GeSSe in P3m1 | rev-vdW-DF2 | modulus of rigidity (Hill average) 20.30 GPa | E_Hill 51.86 GPa | elastic stiffness constant C11 118.6 GPa | elastic stiffness constant C12 40.92 GPa | elastic stiffness constant C13 19.18 GPa | elastic stiffness constant C33 32.34 GPa
sodium nickel fluoride Na2NiF6 in Fm-3m | PET-OMat-S (machine-learned potential) | modulus of rigidity (Hill average) 12.61 GPa | E_Hill 33.08 GPa | elastic stiffness constant C11 42.79 GPa | elastic stiffness constant C12 22.59 GPa | elastic stiffness constant C44 14.63 GPa | Poisson's ratio (Hill) 0.312
iron lead silicide Fe4PbSi3 in R3 | MACE-MPA-0 (machine-learned potential) | modulus of rigidity (Hill average) 57.53 GPa | E_Hill 151.9 GPa | elastic stiffness constant C11 231.2 GPa | elastic stiffness constant C12 97.14 GPa | elastic stiffness constant C13 98.18 GPa | elastic stiffness constant C33 220.3 GPa
magnesium zinc oxide MgZn5O6 in R3 | rigid-ion Morse (force field) | modulus of rigidity (Hill average) 37.44 GPa | E_Hill 103.4 GPa | elastic stiffness constant C11 205.3 GPa | elastic stiffness constant C12 135.5 GPa | elastic stiffness constant C13 117.7 GPa | elastic stiffness constant C33 166.6 GPa
tetragonal Bi2Pd | GGA-PBEsol | modulus of rigidity (Hill average) 19.86 GPa | E_Hill 54.23 GPa | elastic stiffness constant C11 107.5 GPa | elastic stiffness constant C12 62.52 GPa | elastic stiffness constant C13 49.32 GPa | elastic stiffness constant C33 78.59 GPa
hexagonal zinc sulfide | PET-OMAD-S (machine-learned potential) | modulus of rigidity (Hill average) 35.01 GPa | E_Hill 90.94 GPa | elastic stiffness constant C11 125.4 GPa | elastic stiffness constant C12 56.07 GPa | elastic stiffness constant C13 42.62 GPa | elastic stiffness constant C33 145.3 GPa [experiment: shear modulus 33.3 GPa (single crystal), Young's modulus 87.3 GPa (single crystal), C11 131.2 GPa, C12 66.3 GPa, C13 45 GPa (single crystal, ultrasonic), C33 140 GPa (single crystal, ultrasonic)]
KNaGeF6 in F-43m | PET-MAD-S 1.6+D3(BJ) (machine-learned potential) | modulus of rigidity (Hill average) 22.90 GPa | E_Hill 58.14 GPa | elastic stiffness constant C11 88.87 GPa | elastic stiffness constant C12 18.62 GPa | elastic stiffness constant C44 17.08 GPa | Poisson's ratio (Hill) 0.270
ordered Mg0.5Cd0.5Te in R3m | GGA-PBE | modulus of rigidity (Hill average) 12.84 GPa | E_Hill 34.28 GPa | elastic stiffness constant C11 55.65 GPa | elastic stiffness constant C12 26.53 GPa | elastic stiffness constant C13 22.72 GPa
niobium tungsten silicide NbW3Si8 in Cmmm | MACE-MPA-0 (machine-learned potential) | modulus of rigidity (Hill average) 185.7 GPa | E_Hill 457.6 GPa
strontium gold sulfide SrAu2S4 in I4_1/a | SevenNet-0 (machine-learned potential) | modulus of rigidity (Hill average) 10.63 GPa | E_Hill 29.78 GPa | elastic stiffness constant C11 58.16 GPa | elastic stiffness constant C12 33.73 GPa | elastic stiffness constant C13 47.90 GPa | elastic stiffness constant C33 111.4 GPa
tin nitride (Sn3N4) in I-43d | SevenNet-l3i5 (machine-learned potential) | modulus of rigidity (Hill average) 44.97 GPa | E_Hill 116.0 GPa | energy difference ΔE with respect to the Fd-3m phase 127.6 meV per atom | Poisson's ratio (Hill) 0.290 | calculated Vickers hardness (empirical relation) 6.791 GPa | longitudinal sound velocity vl (polycrystalline) 4.936 km s⁻¹ [experiment: Sn3N4 (Fd-3m): nanoindentation hardness 13 GPa (polycrystal, load 0.003 N, nanoindentation); Sn3N4 (γ, spinel, Fd-3m): shear modulus 64 GPa (nanoindentation)]
Pb4ZnSe5 in I4/mmm | GFN1-xTB (tight binding) | modulus of rigidity (Hill average) 29.74 GPa | E_Hill 78.87 GPa | elastic stiffness constant C11 134.9 GPa | elastic stiffness constant C12 98.59 GPa | elastic stiffness constant C13 27.07 GPa | elastic stiffness constant C33 123.7 GPa
beta-HgS in F-43m | DFT-LDA | modulus of rigidity (Hill average) 15.95 GPa | E_Hill 44.33 GPa | elastic stiffness constant C11 77.72 GPa | elastic stiffness constant C12 61.45 GPa | elastic stiffness constant C44 24.98 GPa | Poisson's ratio (Hill) 0.390 [experiment: C11 81.3 GPa (cubic), C12 62.2 GPa (β, 300 K), C44 26.4 GPa (cubic)]
LiInSe2 in P3m1 | MACE-MPA-0 (machine-learned potential) | modulus of rigidity (Hill average) 11.95 GPa | E_Hill 31.55 GPa | elastic stiffness constant C11 54.09 GPa | elastic stiffness constant C12 29.40 GPa | elastic stiffness constant C13 13.43 GPa | elastic stiffness constant C33 46.69 GPa
rock-salt yttrium nitride | r²SCAN+rVV10 | modulus of rigidity (Hill average) 130.8 GPa | E_Hill 313.5 GPa | elastic stiffness constant C11 345.8 GPa | elastic stiffness constant C12 86.57 GPa | elastic stiffness constant C44 131.7 GPa
Te2MoO9 in P4/mmm | CHGNet 0.3.0 (machine-learned potential) | modulus of rigidity (Hill average) 97.45 GPa | E_Hill 245.3 GPa | elastic stiffness constant C11 471.8 GPa | elastic stiffness constant C12 15.47 GPa | elastic stiffness constant C13 16.05 GPa | elastic stiffness constant C33 485.9 GPa